First-principles data

Crystal	Space group	System	measured	Theory	Remark	Volume [Å^3/atom]
Nb17O47	P2/m	-	-	PBEsol	-	14.4
RuNi2Pt2Pd	I4mm	-	-	PBEsol	-	13.2
CePd2Zn3	P6/mmm	-	-	PET-OMat-S (machine-learned potential)	-	17.9
Ga3N2As	R3	at 3 GPa	-	r2SCAN	-	14.4
pyrite-type PbO2	Pa-3	+4.5% uniaxial strain along [001]	unstrained PbO2 (P42/mnm): volume 13.88 Å³/atom (diffraction)	LDA	-	13.2
GaAl4P2As3	R3m	-	-	PET-OMat-S (machine-learned potential)	-	22.5
Ba2MgHgAs4	I-4m2	-	-	mBEEF	-	26.9
Pd2Cu2Ag3	Cm	-	-	r2SCAN	-	15.0
Ba2BiVN4	P4mm	-	-	r2SCAN	-	18.0
Sc6S2OSe6	Imm2	-	-	PBEsol	-	29.3
La2NSeF	C2/m	-	-	PBEsol	-	21.4
ScRu2BP	Cmcm	-	-	HSE06	-	13.9
TiNbCo4	R3m	-	-	PBEsol	-	11.9
C8H7SbTe2	P21	biaxial ε_∥ = -0.5%, (001) plane	-	rVV10	doubtful: the cell isn't fully relaxed	14.1
neptunium	P4/nmm	biaxial ε_∥ = +1%, (001) plane	unstrained Np (Pnma): volume 19.22 Å³/atom (diffraction)	CHGNet 0.3.0 (machine-learned potential)	doubtful: it relaxed to a cell whose proportions differ from the given one's by over 8%	18.6
Ti4Ni4GeSi3	Pm	+1% uniaxial strain parallel to [100]	-	PET-OMat-S (machine-learned potential)	-	13.4
Ti3HfC4	Cmmm	biaxial ε_∥ = -3%, (001) plane	-	PBEsol	-	10.1
Cd4Mg3S2Se5	R3m	+2.4% biaxial strain in the (11-20) plane	-	SevenNet-l3i5+D3(BJ) (machine-learned potential)	-	21.4
rhombohedral BiAlO3	R3c	biaxial ε_∥ = -1%, (11-20) plane	-	r2SCAN	-	10.9
Pb3SnSeTe2S	Pmm2	Pmm2 ordering, 46% unlike pairs	-	PBEsol	-	29.8
Rb4MoS4	P-43m	-	-	SevenNet-l3i5 (machine-learned potential)	-	35.0
HgZn6Se7	R3m	-	-	Stillinger-Weber (force field)	-	23.5
KIBr2	R-3m	-	-	r2SCAN	-	48.7
lithium orthoantimonate	C2/m	-	Li3SbO4 (P2/c): volume 9.49 Å³/atom (293 K, diffraction)	MACE-MPA-0+D3(BJ) (machine-learned potential)	-	9.4